[PBE+D3(BJ)] orthorhombic SiS₂ (remark: without LO-TO splitting): ω_max(Γ) = 612 cm⁻¹; vs measured: highest zone-centre phonon = 630 cm⁻¹ (bulk chain structure of edge-sharing tetrahedra, Raman)
[PBE+D3] Cu2O (space group Pn-3m) (remark: without LO-TO splitting): ω_max(Γ) = 628 cm⁻¹; vs measured: highest zone-centre phonon = 79 meV (Γ4- (Γ15-) mode)
[LDA] trigonal GaAl₂AsSb₂ (space group P3m1) (remark: without LO-TO splitting): ω_max(Γ) = 359 cm⁻¹
[MACE-MPA-0+D3(BJ) (machine-learned potential)] AuCu7O4 (space group P2/m) (remark: without LO-TO splitting): ω_max(Γ) = 626 cm⁻¹
[AM05] cubic PtLiSi (space group F4̄3m), +3% biaxial strain in the (001) plane, other dimensions held (remark: without LO-TO splitting): ω_max(Γ) = 423 cm⁻¹
[PET-MAD-S 1.6 (machine-learned potential)] Ti4PdPt3Sn4 (space group P-43m) (remark: without LO-TO splitting): ω_max(Γ) = 250 cm⁻¹
[PET-OMat-S (machine-learned potential)] orthorhombic ordered Ge₀.₅Si₀.₅O₂ (space group Cmmm), +1.5% biaxial strain in the (001) plane (remark: without LO-TO splitting): ω_max(Γ) = 813 cm⁻¹
[PET-OMat-S+D3(BJ) (machine-learned potential)] t-HfO₂ (remark: without LO-TO splitting): ω_max(Γ) = 670 cm⁻¹; vs measured: HfO2 (P21/c): highest zone-centre phonon = 773 cm⁻¹ (Raman scattering)